- CrFeCoGe (No. 216): DFT (PBEsol) (remark: doubtful) volume 11.4 Å³/atom
- Ca2Cu2PAs (No. 187), -1.6% strain applied along the [1-100] axis: MACE-MPA-0 (machine-learned potential) volume 19.4 Å³/atom
- Ag2BiSbSe4 (No. 10): SCAN0 volume 24.1 Å³/atom
- BeZn3SeTe3 (No. 25): DFT (PBEsol) volume 24.9 Å³/atom
- La2GaSi3 (No. 25): HISS+SOC volume 21.8 Å³/atom
- Lu2RuNi3 (No. 166), under biaxial strain of -2.4% in the (10-10) plane: DFT (r2SCAN) volume 14.7 Å³/atom
- V4Ga2CN (No. 164): PET-MAD-S 1.6 (machine-learned potential) volume 11.6 Å³/atom
- CdI2-type tin diselenide: rVV10 volume 27.0 Å³/atom; vs experiment: volume = 25.74 Å³/atom (diffraction)
- PbSnTe2 (No. 59): r2SCAN+rVV10+SOC volume 32.7 Å³/atom
- HgCd3STe3 (No. 38): Stillinger-Weber (force field) volume 31.5 Å³/atom
- InFeB2O6 (R-3): PET-OMat-S (machine-learned potential) (remark: not the ground state) volume 10.1 Å³/atom
- GaBr2 (C2/m): PET-OMat-S+D3(BJ) (machine-learned potential) volume 32.6 Å³/atom
- Ti2TaAl3 (No. 10): hybrid DFT (HSE06) volume 16.1 Å³/atom
- ZnRuGa (No. 47): SOGGA volume 16.3 Å³/atom
- CdZrAg (P63/mmc): DFT (PBEsol) volume 19.0 Å³/atom
- AlInGa4P2As4 (No. 21): hybrid DFT (HSE06) volume 22.9 Å³/atom
- half-Heusler TiPtGe: DFT (r2SCAN) volume 17.6 Å³/atom
- PoGa2S4 (I4/m), +2.4% biaxial strain in the (001) plane: DFT (r2SCAN) volume 26.0 Å³/atom
- PdPt5Cu2 (No. 139): hybrid DFT (HSE06) volume 14.3 Å³/atom
- Cu7Si (No. 225), +1% strain applied along the [110] axis: hybrid DFT (HSE06) volume 12.0 Å³/atom
- Ga4Al4TeSe7 (No. 156), +2% strain applied along the [11-20] axis: rVV10 volume 26.7 Å³/atom
- Y5SbP4 (Immm): DFT (r2SCAN) volume 24.3 Å³/atom
- BaSnO3 (barium stannate) (No. 148): DFT (r2SCAN) volume 16.2 Å³/atom; vs experiment: BaSnO3 (Pm-3m): volume = 13.87 Å³/atom (diffraction)
- CaYIr4 (No. 216), under biaxial strain of +2% in the (001) plane: PET-OMat-S (machine-learned potential) volume 18.5 Å³/atom